Simulation summary

crystal  symmetry  case  experiment  method  remark  result
Ag2 Al1 S1 Sc1 Te3  P1  lattice parameters set to Ag$_2$AlGaSTe$_3$ values  -  HSE06  -  nearest-neighbor distance averaged over all atoms 2.468 Å; avg. NN distance at the Sc site (4 neighbors) 2.674 Å
Cs2 F4 Mn1  I4/mmm  -  -  N12  -  second-order elastic constant C$_{44}$ 11.52 GPa; largest local magnetic moment (spin contribution) 4.526 μB; Poisson's ratio (Voigt–Reuss–Hill average) 0.294; polycrystalline longitudinal sound velocity 3.357 km s⁻¹; aggregate shear-wave velocity V$_S$ 1.814 km s⁻¹; Debye temperature (elastic) 224.4 K
Ba2 Ir1 O4  I4/mmm  -1% biaxial strain parallel to (001)  unstrained Ba2 Ir1 O4 (K2NiF4-type layered perovskite, tetragonal, I4/mmm): a = 4.03, c = 13.333 Å  r²SCAN  -  lattice parameter a 3.969 Å; c lattice constant 13.44 Å; calculated density 8.325 g/cc; nearest-neighbor distance averaged over all atoms 2.212 Å; shortest Ba–X distance (X in the first shell) 2.699 Å; maximum first-shell bond length around barium 2.809 Å
PuAl2  Fd-3m  -  -  MACE-MPA-0 (machine-learned potential)  not the ground state  V/N 20.0 A^3/atom
Hg3 Pb1 Te4  P$\bar{4}$3m  -  -  BEEF-vdW  -  Poisson's ratio (Voigt–Reuss–Hill average) 0.438; polycrystalline longitudinal sound velocity 2.171 km s⁻¹; aggregate shear-wave velocity V$_S$ 0.723 km s⁻¹; Debye temperature (elastic) 70.73 K
As1 S3 Tl3  R3m  +0.8% biaxial strain parallel to (0001)  -  GW (G0W0@PBE)  -  computed smallest direct gap 1.310 eV
Li1 Nb1 Ru1 Si1  F$\bar{4}$3m  -  -  r²SCAN  -  second-order elastic constant C$_{44}$ 129.8 GPa; Poisson's ratio (Voigt–Reuss–Hill average) 0.285; polycrystalline longitudinal sound velocity 6.751 km s⁻¹; aggregate shear-wave velocity V$_S$ 3.699 km s⁻¹; Debye temperature (elastic) 513.7 K
YTaGe  I4/mmm  on the lattice of YZrGe  -  r²SCAN  -  DOS within ~0.2 eV of E$_F$ 0.873 states/eV per atom
F4 Ge1  C2/c  +3% biaxial strain parallel to (010)  -  r2SCAN+D3(BJ)  -  computed smallest direct gap 6.663 eV
Ag6 Ti1 Y2  P6/mmm  -  -  PBEsol  -  V/N 19.1 A^3/atom
La6 Mo1 O12  R$\bar{3}$  -  -  PBEsol  -  static dielectric constant 29.6
Fe3Ni5  R-3m  at 7.5 GPa  -  r²SCAN  -  lattice parameter a 2.468 Å; c lattice constant 48.44 Å; calculated density 8.991 g/cc; nearest-neighbor distance averaged over all atoms 2.465 Å; shortest Fe–X distance (X in the first shell) 2.463 Å; maximum first-shell bond length around iron 2.485 Å
Al5 Pt1 Ti4  P4/m  under uniaxial strain of +2.4% in the [001] direction  -  r²SCAN  -  average lateral strain -0.968 %
B11 TiAu  P4/nmm  under uniaxial strain of -1.6% in the [001] direction  -  HSE06  -  computed E$_{gap}$ 0.00 eV
Ga2 O8 Sb1 Ta1  Cmmm  -  -  r²SCAN  -  orientationally averaged effective hole mass (harmonic average) 1.591 m0
Mg2Cu3SbO6  R-3c  -  -  N12-SX  -  computed smallest direct gap 2.526 eV
Br1 Se2  C2/m  -  -  RPA@r2SCAN  doubtful: it includes the strain energy of another functional's geometry  enthalpy of formation -0.05 eV atom⁻¹
C$_{12}$H$_4$N$_4$S$_3$  Pna2$_1$  at a pressure of 1.5 GPa  -  r2SCAN+D3(BJ)  without LO-TO splitting  highest phonon wavenumber at q = 0 (without LO–TO splitting) 3238 cm-1
La4 Pb3  R$\bar{3}$  -  -  HSE06  doubtful: this method may have relaxed the cell to another structure than the given one  DOS within ~0.4 eV of E$_F$ 0.328 states/eV per atom
MnNi2  Immm  -  -  AM05  not the ground state  enthalpy of formation 0.00 eV atom⁻¹
Co1 In1 Pd4  Pm  -  -  MACE-MPA-0 (machine-learned potential)  -  V/N 15.7 A^3/atom
Bi3 Ga3 In1 P1  Pmm2  -  -  PET-MAD-S 1.6 (machine-learned potential)  -  V/N 30.1 A^3/atom
Ag1 Cu1 F2 Pb2 S2  P$\bar{4}$m2  -  -  HSE06  -  enthalpy of formation -1.08 eV atom⁻¹
Al1 P1 S1 Se3  P1  -  -  HSE06  -  computed smallest direct gap 2.758 eV